Q: What does r²SCAN+rVV10 give for La8(CN2)11I2 in C2/m, No. 12?
A: The formation energy is -1.00 eV per atom.

Task: estimate the r²SCAN result for BaEuZn2Si2 in P-3m1, No. 164.
Answer: volume 24.4 Å³ per atom

Q: What does r²SCAN+U give for Ni2Al2O5 in C2/m?
A: The volume is 9.4 Å³ per atom.

Q: What does PBE0 give for cesium hexafluoroantimonate in R-3, No. 148?
A: The formation energy is -2.69 eV per atom.

Q: What does r²SCAN+rVV10 give for Cs2Ni2PdS4 in Fmmm, No. 69?
A: The density is 4.71 g/cm³, the energy above competing phases is 4 meV/atom and the cohesive energy is 4.03 eV/atom.

Q: What does r²SCAN0 give for TlBeSiF7 in P3m1, No. 156?
A: The volume is 14.8 Å³ per atom.

Q: What does r²SCAN give for SrAl2ThO6 in Pmma?
A: The formation energy is -3.55 eV per atom.

Measurements on Sr2Fe2O5 (Ima2) find a band gap of 2.0 eV (film, optical transmission edge).
Task: estimate the r²SCAN+U result for Sr2Fe2O5 in Cmmm, No. 65.
Answer: computed least direct gap 2.54 eV

Q: What does r²SCAN give for YAu2 in P6/mmm, No. 191?
A: The density is 12.34 g/cm³, the cohesive energy is 4.48 eV/atom and the states at Fermi level is 0.60 per eV per atom.

Q: What does r²SCAN+rVV10 give for Mn4SnTe5 in C222_1, No. 20?
A: The volume is 25.9 Å³ per atom.

Task: estimate the r²SCAN+U result for Fe3V3Mo2O18 in P2_1/m, No. 11.
Answer: formation energy -2.00 eV per atom

Q: What does r²SCAN+rVV10 give for IrTeCl in P-3m1, No. 164?
A: The net magnetic moment is 0.00 μB per atom.

Task: estimate the r²SCAN+U result for Mn3O5 in P2/m, No. 10.
Answer: volume 10.7 Å³ per atom

Q: What does r²SCAN+rVV10 give for TlBiSn2S6 in Pmn21?
A: The density is 6.01 g/cm³, the energy above competing phases is 13 meV/atom and the cohesive energy is 3.53 eV/atom.

When RbCrI3 (C2) is measured, the volume is 37.65 Å³/atom (diffraction).
Q: What does r²SCAN+rVV10 give for RbCrI3 in Pnma, No. 62?
A: The volume is 35.9 Å³ per atom.

Task: estimate the r²SCAN+rVV10 result for MnNi3Be4 in P4/mmm, No. 123.
Answer: formation energy -0.35 eV per atom

Task: estimate the r²SCAN result for MnAg5O2 in R-3m, No. 166.
Answer: density 8.83 g/cm³, energy above competing phases 39 meV/atom, cohesive energy 3.62 eV/atom and states at Fermi level 0.34 per eV per atom

Q: What does r²SCAN give for Na2TiTeO6 in R-3, No. 148?
A: The formation energy is -2.11 eV per atom.

Q: What does r²SCAN give for Y2Ni2Hg in Cmmm?
A: The density is 8.27 g/cm³, the energy above competing phases is -27 meV/atom, the cohesive energy is 4.09 eV/atom and the states at Fermi level is 0.64 per eV per atom.

Q: What does HSEsol give for BaCu2ThTe4 in Cm, No. 8?
A: The net magnetic moment is 0.00 μB per atom.

Q: What does GGA-PBE give for CaSnTe2 in P4/mmm, No. 123?
A: The volume is 33.0 Å³ per atom.

Task: estimate the r²SCAN+rVV10 result for LiNiF3 in P1, No. 1.
Answer: density 4.22 g/cm³, energy above competing phases 39 meV/atom and cohesive energy 4.45 eV/atom

Task: estimate the r²SCAN result for BeZrN2 in Pnma.
Answer: computed band gap 0.44 eV

Task: estimate the GGA-PBE result for Li2AlGe in F-43m.
Answer: density 2.87 g/cm³, energy above competing phases 153 meV/atom, cohesive energy 2.74 eV/atom and states at Fermi level 0.60 per eV per atom